Calculated properties

Rh2O3(II)-type In2O3
functional: GGA-PBEsol
remark: without LO-TO splitting
highest optical phonon frequency at Γ: 598 cm^-1
measured: In2O3 (cubic bixbyite, Ia-3): highest zone-centre phonon = 628 cm⁻¹ (powder, 300 K, Raman scattering)

Sc6Sn2C (Fm-3m)
functional: GGA-PBEsol
remark: without LO-TO splitting
highest optical phonon frequency at Γ: 525 cm^-1

Mg2AuZn3 (R-3m)
functional: GGA-PBEsol
remark: without LO-TO splitting
highest optical phonon frequency at Γ: 281 cm^-1

Ba2Zn4Al2SiGe (Amm2), -2.25% [001] uniaxial strain
functional: PET-MAD-S 1.6 (machine-learned potential)
remark: without LO-TO splitting
highest optical phonon frequency at Γ: 349 cm^-1

monoclinic WO3 (P21/c), at 5 GPa
functional: GGA-PBEsol
remark: without LO-TO splitting
highest optical phonon frequency at Γ: 1053 cm^-1

TiPd5 (Cmmm)
functional: GGA-PBEsol
remark: without LO-TO splitting
highest optical phonon frequency at Γ: 222 cm^-1

Ar (Pm-3n), at a pressure of 3 GPa
functional: LDA
remark: without LO-TO splitting
highest optical phonon frequency at Γ: 239 cm^-1

beta-V2O5 (P21/m), +2.4% biaxial strain in the (001) plane, other dimensions held
functional: r2SCAN+D3(BJ)
remark: without LO-TO splitting
highest optical phonon frequency at Γ: 1096 cm^-1
measured: unstrained V2O5 (P21/m): highest zone-centre phonon = 1017 cm⁻¹ (powder, Raman spectroscopy)

GeS2 (P3121)
functional: CHGNet 0.3.0 (machine-learned potential)
remark: without LO-TO splitting
highest optical phonon frequency at Γ: 334 cm^-1

Ir2SnPb3 (Pn-3m), [001], [110] shear strain component = +1.5%
functional: PET-OMAD-S+D3(BJ) (machine-learned potential)
remark: without LO-TO splitting
highest optical phonon frequency at Γ: 152 cm^-1

HgGa4P4Te (R3m)
functional: GGA-PBEsol
remark: without LO-TO splitting
highest optical phonon frequency at Γ: 360 cm^-1

SrTe (P63/mmc)
functional: HSE
remark: without LO-TO splitting
highest optical phonon frequency at Γ: 165 cm^-1

Ca2PdIn (P4/mmm)
functional: HSE
remark: doubtful: the k-mesh, or the interpolation on it, may be too coarse; without LO-TO splitting
highest optical phonon frequency at Γ: 195 cm^-1

YPd3Al2 (P6/mmm)
functional: GGA-PBEsol
remark: without LO-TO splitting
highest optical phonon frequency at Γ: 366 cm^-1

V2Pt3Zn (P4/mmm), +1.5% [001] uniaxial strain, lateral dimensions fixed
functional: HSE
remark: without LO-TO splitting
highest optical phonon frequency at Γ: 305 cm^-1

Li2Nb2Se3Te (P3m1)
functional: GGA-PBEsol
remark: without LO-TO splitting
highest optical phonon frequency at Γ: 387 cm^-1